Simulation summary

thiospinel NiCo2S4; isotropic Eliashberg theory in r2SCAN; superconducting critical temperature Tc (isotropic Migdal–Eliashberg, r2SCAN): 0.0 K
Nb2Mn in I4/mmm; isotropic Eliashberg theory in r2SCAN; superconducting critical temperature Tc (isotropic Migdal–Eliashberg, r2SCAN): 0.0 K
LiRuGe in Cmcm; isotropic Eliashberg theory in r2SCAN; superconducting critical temperature Tc (isotropic Migdal–Eliashberg, r2SCAN): 0.0 K
hexagonal V2N; isotropic Eliashberg theory in r2SCAN; superconducting critical temperature Tc (isotropic Migdal–Eliashberg, r2SCAN): 1.1 K
RuB2 in Pmmn; isotropic Eliashberg theory in r2SCAN; superconducting critical temperature Tc (isotropic Migdal–Eliashberg, r2SCAN): 0.5 K [experiment: superconducting temperature 1.5 K (by magnetic susceptibility, on a polycrystal)]
kotulskite (PdTe) in P6_3/mmc; isotropic Eliashberg theory in r2SCAN; superconducting critical temperature Tc (isotropic Migdal–Eliashberg, r2SCAN): 4.0 K [experiment: superconducting temperature 3.85 K (B8_1)]
Nb2Si in I4/mcm; isotropic Eliashberg theory in r2SCAN; superconducting critical temperature Tc (isotropic Migdal–Eliashberg, r2SCAN): 0.3 K